Formula  Symmetry  Case  Theory  Remark  Result  expt.
m-ZrO₂  -  (010)-plane biaxial strain: +1.6%, cell clamped out of plane  DFT-PBEsol  doubtful  mean electron mass 1.85 electron masses  -
tetragonal hafnium selenide HfSe₂  P4₂/nmc  -  PET-OMAD-S (machine-learned potential)  -  volume 23.1 Å³ per atom  -
Be3In  P-6m2  -  DFT-PBEsol  -  density 4.449 g/cm³; mean distance to the nearest neighbour 2.380 Å; lattice constant a 2.833 Å; lattice constant c 7.618 Å; mean distance from the In site to its 12 nearest neighbours 2.821 Å  -
monoclinic lutetium indium gallium oxide LuInGa₂O₆  Cm  -  rSCAN  -  theoretical smallest direct gap 2.567 eV  -
monoclinic nickel tungsten oxide NiWO₄  P2/c  under biaxial strain of -1.5% in the (001) plane  DFT-PBE  -  theoretical band gap 0.50 eV  unstrained NiWO4 (monoclinic wolframite, P2/c): band gap = 3.0 eV (powder, 300 K, optical absorption)
KSrCO3F  P-6m2  +1.5% uniaxial strain along [0001]  PBE+D3(BJ)-ATM  -  theoretical band gap 4.13 eV  unstrained KSrCO3F (P-6m2): optical gap = 6.36 eV (single crystal, UV transmission cut-off wavelength)
tetragonal SiGe  I4̄m2  -  PET-OMAD-S (machine-learned potential)  -  volume 16.6 Å³ per atom  -
B2 AlSc  -  -  PET-OMAD-S (machine-learned potential)  -  volume 18.7 Å³ per atom  -
AsBN2  R3m  -  r²SCAN+rVV10  -  volume 12.2 Å³ per atom  -
monoclinic Cd₄S₂SeTe  Cm  -  MS2  -  mean electron mass 0.11 electron masses  -
rhombohedral thallium bismuth sulfide TlBiS₂  R3̄m  at 0.5 gigapascals  DFT-PBE  -  theoretical band gap 0.40 eV  TlBiS2 (R-3m) at ambient pressure: band gap = 0.4 eV
monoclinic silver tin phosphide Ag₃SnP₇  P2₁/m  under biaxial strain of +1% in the (001) plane  DFT-r2SCAN  -  hole mass (harmonic mean over directions) 0.592 m_e; energy relative to the unstrained cell 1.886 meV/atom; mean in-plane stress, positive in tension 1.529 GPa  -